DFT results

PET-MAD-S 1.6 (machine-learned potential) run on Pb2Ge2SeS2Te3 [Cm, #8] finished: formation energy = -0.2 eV per atom
rev-vdW-DF2 run on GeBi2Te4 [R-3m, #166], tellurium-site iodine (3-fold site), site fraction 1/16 finished: lattice constant a = 4.402 Å, lattice constant c = 41.16 Å, mean distance from the doped site to its 3 nearest neighbours = 3.249 Å, change in volume per atom = 1.253 %
PBE+D3(BJ) run on β-InSe [P63/mmc], Zn substituting for In, 1 in 16 finished: lattice constant a = 4.037 Å, lattice constant c = 16.46 Å, mean distance from the doped site to its 4 nearest neighbours = 2.522 Å, change in volume per atom = -1.582 %
rev-vdW-DF2 run on CaSiTe3 [R3m, #160], isolated sheet, number of layers: 2 (remark: doubtful) finished: work function = 5.0 eV
AM05 run on ordered GeS0.5Te0.5 [Cm, #8] finished: calculated smallest direct gap = 0.695 eV
PET-MAD-S 1.6 (machine-learned potential) run on Ge2BiSbTe4Se [Cm, #8] finished: formation energy = -0.1 eV per atom
PBEsol run on M'-type yttrium orthotantalate, oxygen-site nitrogen (4-fold site), 6.25% N doping finished: calculated widest gap near the Fermi level = 2.647 eV, calculated gap between filled and empty levels = 0.666 eV [experiment: YTaO4 (P2/c): optical gap 5.1 eV (at an unstated temperature, from absorption and luminescence, on a powder)]
r²SCAN run on AuCu3Sn4 [C2/m], (010) surface, 6.3 Å film (remark: doubtful: it includes the strain energy of another functional's geometry) finished: surface energy = 0.9 J/m²
vdW-DF2 run on ordered Si0.5Ge0.5 [Pmma, #51], (0 0 1) slab, 11.2-Å-thick slab passivated with hydrogen (remark: doubtful: it includes the strain energy of another functional's geometry) finished: surface energy relative to the bulk and H2 molecules = 0.581 J/m²
PBEsol run on titanium (Ti), (0001) surface slab, around 12 angstroms thick, outermost titanium swapped out for tantalum finished: work function = 5.0 eV
PBEsol run on Si7C [P-43m, #215] finished: volume = 17 Å³ per atom
r²SCAN run on alpha-quartz SiO2 [P3221], (0001) surface, 12.7 Å film finished: mean distance to the nearest neighbour = 1.592 Å, distance between the film's outermost nuclei = 11.85 Å, shortest distance between two atoms = 1.513 Å
revTPSS run on manganese monoselenide (MnSe) [P-3m1, #164], neutral selenium vacancy, cell size N_atoms = 36 finished: net spin moment of the cell = 0.000 μB, largest spin moment on one atom = 4.083 μB
PBE run on lithium bromide (LiBr) [I4/mmm, #139], biaxially strained by +2% in the (001) plane finished: lattice constant a = 3.973 Å, lattice constant c = 5.428 Å
r²SCAN run on Au-Cu-Sn compound Au5CuSn6 [P-3m1, #164], (10-10) slab, 11.2 Å thin film finished: work function = 4.5 eV
PBEsol run on K2MoO4 [P-1], Ba substituting for K (site 2 of 2), 1 in 8 finished: net spin moment of the cell = 0.924 μB
PBEsol run on sodium aluminum silicide (NaAlSi) [P4/nmm, #129], biaxially strained by +0.75% in the (001) plane finished: lattice constant a = 4.133 Å, lattice constant c = 7.272 Å [experiment: unstrained NaAlSi (anti-PbFCl type, tetragonal, P4/nmm): a = 4.122, c = 7.363 Å (XRD)]
PBE run on barium silicide (BaSi2) [P6/mmm, #191], (11-20) slab, 8.1 Å thin film finished: work function = 3.2 eV
PBEsol run on ordered AlP0.2As0.8 [I-4, #82], neutral arsenic on the aluminum site (next to 3 As and 1 P), cell size N_atoms = 30 finished: mean outward shift of the defect site's first shell of neighbours = 0.131 Å, largest shift of a host atom = 0.147 Å
LDA run on Al3GaSbAs3 [R3m, #160] (remark: doubtful: it includes the strain energy of another functional's geometry) finished: energy of mixing from Al4SbAs3 and Ga4SbAs3 in the P-43m structure = 3.306 meV/atom
WC run on AgSnTeSe [R3m, #160], (11-20) slab, 4.2 Å thin film (remark: doubtful: it includes the strain energy of another functional's geometry) finished: surface energy = 0.4 J/m²
PBE+D3(BJ) run on MoSeTe [R3m, #160] finished: bulk modulus = 54 GPa
PET-OMat-S (machine-learned potential) run on titanium tantalum silicide (TiTaSi2) [Immm, #71], (1 0 0) slab, 3.6 Å thin film finished: surface energy = 1.9 J/m²
rev-vdW-DF2 run on NiPO3 [C2/m, #12], neutral hydrogen interstitial, cell size N_atoms = 30 (remark: not the ground state) finished: largest shift of a host atom = 0.725 Å